Crystal	Space group	Case	Method	Remark	Result	measured
Al4Ga3InN2P6	Cm	-	PBEsol	-	formation energy -0.29 eV atom⁻¹	-
As2Ca4CdMgP2	Cm	biaxially strained by +1% in the (001) plane	PBEsol	-	computed energy gap 1.19 eV	-
GdInNi4	F-43m	-	MGGAC	-	magnetization M 1.09 μB per atom	saturation moment per atom 1.15 μB (powder, 2 K, SQUID magnetometry)
Bi3Mg4O14Sb	C2/m	-	SevenNet-l3i5 (machine-learned potential)	-	bulk modulus B 116 GPa	-
C2HfSe2Ti3	P3m1	-	LDA	doubtful: it includes the strain energy of another functional's geometry	formation energy -1.24 eV atom⁻¹	-
Se4TaZr	P-3m1	-	v2-sregTM	-	D(E) averaged from about 0.2 eV below to about 0.2 eV above EF 0.433 states/eV per atom	-
Ca2HfTiO6	P4/mbm	-	r2SCAN	doubtful	hole effective mass mh* harmonically averaged over directions 0.787 m_0	-
CoLaNi4	Cmmm	-	r2SCAN	-	cell volume per atom 14.2 Å³/atom	-
C2Ga2Mn3Nb	P3m1	↑↓↑↓ spin stacking of (11-20) planes	r2SCAN	doubtful: it includes the strain energy of another functional's geometry	energy difference ΔE with respect to the ferromagnetically initialised state 150.9 meV per Mn atom	-
BrCl2Li2Rb	Immm	[010] axis strained uniaxially by -0.8%	r2SCAN+rVV10	-	cell volume per atom 23.8 Å³/atom	-
NaNbS2	P-6m2	-	HSE06	-	lattice parameter a 3.385 Å; unit cell dimension c 7.155 Å; theoretical density 4.211 g/cm^3; avg. NN distance rNN 2.574 Å; minimum distance from S to its nearest neighbors 2.492 Å; longest S bond length in the first coordination shell 2.492 Å	-
C14H6Br2O2	P-1	-	PET-OMat-S+D3(BJ) (machine-learned potential)	-	cell volume per atom 11.6 Å³/atom	volume 11.91 Å³/atom (100 K, diffraction)